Calculated properties

compound & space group & case & expt. & method & remark & calculated energy gap [eV] \\
\hline
NaHgPO4 & No. 63 & - & - & HSE06 & - & 2.89 \\
RbLi2AcF6 & No. 155 & non-spin-polarized & - & r2SCAN & - & 8.03 \\
Pb3O2(OH)2 & No. 114 & - & - & HSE06 & - & 3.70 \\
BNH2 & No. 38 & - & - & HSE06+D3 & - & 4.66 \\
CsAu & Pm-3m & - & optical gap = 2.6 eV (optical absorption) & QSGW & - & 2.75 \\
LuCuSi & No. 186 & - & - & r2SCAN & - & 0.00 \\
tricalcium dinitride & No. 60 & - & Ca3N2 (α, anti-bixbyite, Ia-3): band gap = 1.55 eV & GW (G0W0@r2SCAN) & - & 2.40 \\
ScP3O8F2 & No. 1 & - & - & r2SCAN & - & 5.88 \\
CuZn4AsTe3 & P63mc & - & - & HSE06+D3 & - & 1.21 \\
Suzuki-type Na6MgCl8 & - & - & - & HSE06 & - & 6.66 \\
ScHI2 & No. 160 & - & - & DD-r2SCANH with spin-orbit coupling & - & 3.05 \\
SrSnP2Se6 & No. 4 & - & - & r2SCAN+rVV10 & - & 2.17 \\
ErSc3O6 & No. 24 & non-spin-polarized & - & r2SCAN & 4f levels left out & 4.64 \\
ordered Mg0.5Cd0.5O & No. 166 & - & - & r2SCAN & - & 2.06 \\
La2SnS5 & No. 55 & - & - & HSE06 & - & 0.59 \\
Sr2TiGeO6 & P4/mmm & - & - & HSE06 & - & 4.10 \\
CsScTe3 & No. 14 & - & - & HSE06 & - & 1.70 \\
SrPtS & No. 36 & - & - & HSE06 & - & 1.75 \\
U2OsC2 & I4/mmm & - & - & r2SCAN & - & 0.00 \\
Ba3Ti2GeO9 & No. 164 & - & - & r2SCAN & - & 2.62 \\
β-tellurium(VI) oxide & - & - & band gap = 3.1 eV (reanalysis of a published diffuse reflectance spectrum) & HSE06 & - & 3.02 \\
PbSeF6 & No. 148 & - & - & HSE06 & - & 4.73 \\
Ag6CdSb & Pmm2 & - & - & r2SCAN & - & 0.00 \\
CdUO4 & Cmmm & - & - & HSE06 & - & 3.87 \\